When BeMg$_2$SeTe$_2$ (space group Imm2) ((010) in-plane biaxial strain of -2.4%) is calculated with DFT-r2SCAN, the cell volume per atom is 26.5 Å³/atom. When Ta$_4$AuC$_2$P (space group P-6m2) is calculated with DFT-r2SCAN, the cell volume per atom is 14.2 Å³/atom. We ran DFT-r2SCAN on La$_2$PdCuO$_6$ (space group R-3) ((0001) in-plane biaxial strain of +2%) and found that its cell volume per atom is 12.4 Å³/atom. When Co$_2$Cu$_3$ (space group R-3m) is calculated with DFT-HSE06, the cell volume per atom is 11.9 Å³/atom. When C$_{14}$H$_8$N$_2$ (space group P2$_1$) (at 3 GPa) is calculated with PET-MAD-S 1.6+D3(BJ) (machine-learned potential), the cell volume per atom is 8.8 Å³/atom. As measured, C14H8N2 (P21) at ambient pressure has a volume of 10.79 Å³/atom (173 K, diffraction). We ran MACE-MPA-0 (machine-learned potential) on Co3Ag7 (space group C2/m) and found that its cell volume per atom is 16.2 Å³/atom. We ran DFT-PBEsol on Ba$_2$ScTaO$_6$ (space group P4/mmm) (under uniaxial strain of -1% in the [001] direction) and found that its cell volume per atom is 13.7 Å³/atom. We ran DFT-PBEsol on MgPbBi$_2$ (space group P4/mmm) and found that its cell volume per atom is 28.3 Å³/atom. When KBiSn$_2$O$_6$ (space group R3) is calculated with LAK, the cell volume per atom is 13.7 Å³/atom. We ran optB88-vdW on Sc$_4$BAs$_2$ (space group I4/mmm) and found that its cell volume per atom is 19.7 Å³/atom. When Pd$_6$Au$_5$In (space group P2/m) is calculated with MACE-MPA-0 (machine-learned potential), the cell volume per atom is 16.9 Å³/atom. When SiC (space group P-4m2) is calculated with DFT-PBEsol, the cell volume per atom is 10.5 Å³/atom. When SiC (R3m) is measured, the volume is 10.33 Å³/atom (diffraction). We ran DFT-HSE06 on ordered Cd$_{0.125}$Mg$_{0.875}$S$_{0.75}$Se$_{0.25}$ (space group P3m1) and found that its cell volume per atom is 23.9 Å³/atom. When Co$_4$CuSe$_8$ (space group F-43m) ((111) in-plane biaxial strain of -1%) is calculated with DFT-PBEsol, the cell volume per atom is 17.8 Å³/atom. We ran DFT (LDA) on CdSnS (space group P3m1) and found that its cell volume per atom is 22.0 Å³/atom. When NaSnF$_2$I (space group P2$_1$/m) is calculated with DFT-r2SCAN, the cell volume per atom is 23.1 Å³/atom. We ran DFT-r2SCAN on MgPd$_5$Al$_2$ (space group I4/mmm) and found that its cell volume per atom is 14.7 Å³/atom. We ran GAM on Cu$_2$CdGeSe$_2$Te$_2$ (space group C2) and found that its cell volume per atom is 28.5 Å³/atom. We ran HSE06+D3 on hexagonal GaS (at 1 GPa) and found that its cell volume per atom is 21.2 Å³/atom. In the lab, GaS (P63/mmc) at ambient pressure shows a volume of 21.57 Å³/atom (diffraction). When RuCu$_3$Al$_3$ (space group R3m) (under uniaxial strain of +1% in the [11-20] direction) is calculated with PET-MAD-S 1.6 (machine-learned potential), the cell volume per atom is 13.5 Å³/atom. When PuGe$_2$ (space group P6/mmm) is calculated with MACE-MPA-0 (machine-learned potential) (remark: not the ground state), the cell volume per atom is 21.4 Å³/atom. Experiment gives PuGe2 (I41/amd) a volume of 19.36 Å³/atom (diffraction). We ran DFT-PBEsol on CoPd$_4$ (space group I4/m) (spin polarization neglected) and found that its cell volume per atom is 13.7 Å³/atom. When ordered Mg$_{0.5}$Zn$_{0.5}$SnAs$_2$ (space group Ama2) is calculated with DFT-r2SCAN, the cell volume per atom is 26.5 Å³/atom. When Rb2PbSb2 (space group Ibam) is calculated with DFT (LDA), the cell volume per atom is 41.4 Å³/atom.